delafossite AgAlO2 [R-3m, no. 166], -1% biaxial strain in the (0001) plane by LAK -> mean atomic volume 11.2 Å³ per atom [experimental value: unstrained AgAlO2 (P63/mmc): volume = 11.09 Å³/atom (diffraction)]
Y2IrSi [Amm2, no. 38], +2% uniaxial strain along [001] by HSE -> mean atomic volume 22.1 Å³ per atom
CdPbS2 [R3m, no. 160] by MACE-MPA-0 (machine-learned potential) -> mean atomic volume 30.7 Å³ per atom
InSbTe2 [Cm, no. 8] by GGA-PBEsol -> mean atomic volume 31.6 Å³ per atom
cubic perovskite BaNbO3, at 15 GPa by rMS-RPBEl -> mean atomic volume 13.0 Å³ per atom [experimental value: BaNbO3 (Pm-3m) at ambient pressure: volume = 13.18 Å³/atom (diffraction)]
KNa2VO4 [I-42m], at 5 GPa by r²SCAN -> mean atomic volume 13.6 Å³ per atom
MgAs4 [P2_1/c, no. 14] by HSE -> mean atomic volume 23.4 Å³ per atom [experimental value: MgAs4 (P41212): volume = 22.91 Å³/atom (diffraction)]
MgRuTe [F-43m, no. 216] by LDA -> mean atomic volume 19.1 Å³ per atom
ordered CuS0.5Te0.5 [P-4m2, no. 115] by r²SCAN -> mean atomic volume 20.7 Å³ per atom
Pt2CuGa [P4/mmm, no. 123] by OFR2 -> mean atomic volume 13.8 Å³ per atom
Sn3SeTe2 [C2/c, no. 15] by r²SCAN -> mean atomic volume 30.6 Å³ per atom
K4Cu4SeS3 [Imm2], +2.4% biaxial strain in the (010) plane by PET-OMAD-S+D3(BJ) (machine-learned potential) -> mean atomic volume 20.9 Å³ per atom
TaWRu [Amm2, no. 38] by r2SCAN+SOC -> mean atomic volume 15.8 Å³ per atom
ZrSi [Pm-3m, no. 221] by optPBE-vdW -> mean atomic volume 18.5 Å³ per atom [experimental value: ZrSi (Cmcm): volume = 17.49 Å³/atom (diffraction)]
CdN6 [C2, no. 5], at 10 GPa by r²SCAN -> mean atomic volume 11.0 Å³ per atom
monoclinic As2Se3 [P21/c], -3% uniaxial strain along [001] by HSE06+D3(BJ) -> mean atomic volume 23.5 Å³ per atom [experimental value: unstrained As2Se3 (P21/c): volume = 25.62 Å³/atom (diffraction)]
ZnIn2S2Se2 [P1, no. 1] by r²SCAN -> mean atomic volume 25.8 Å³ per atom
Sr4Sb2O [I4mm, no. 107] by TM (remark: doubtful) -> mean atomic volume 30.2 Å³ per atom
Rb2Ag2TiSe4 [C222] by r2SCAN+D3(BJ) -> mean atomic volume 28.3 Å³ per atom
alpha-Sr2VO4 [I4/mmm] by r2SCAN+D3(BJ)-ATM -> mean atomic volume 13.0 Å³ per atom [experimental value: volume = 13.22 Å³/atom (diffraction)]
FrBiBr6 [R-3, no. 148], +2.25% biaxial strain in the (11-20) plane by PET-MAD-S 1.6 (machine-learned potential) -> mean atomic volume 36.3 Å³ per atom
Ba4SrTe5 [R-3m], +3.6% uniaxial strain along [0001] by HSE -> mean atomic volume 43.0 Å³ per atom
Na3TaSeS3 [Cm] by r²SCAN -> mean atomic volume 29.0 Å³ per atom
Hg2Ag3 [C2/m, no. 12] by GGA-PBEsol -> mean atomic volume 18.3 Å³ per atom